Simulation summary

Task: estimate the PET-OMAD-S (machine-learned potential) result for tetragonal ordered ZnSe₀.₅S₀.₅ in No. 115.
Answer: average volume per atom 20.7 Å^3/atom

Task: estimate the DFT (PBE) result for L12 TaCo₃ in No. 221 (+2% [001] uniaxial strain).
Answer: average volume per atom 12.1 Å^3/atom
When unstrained TaCo3 (Pm-3m) is measured, the volume is 12.36 Å³/atom (diffraction).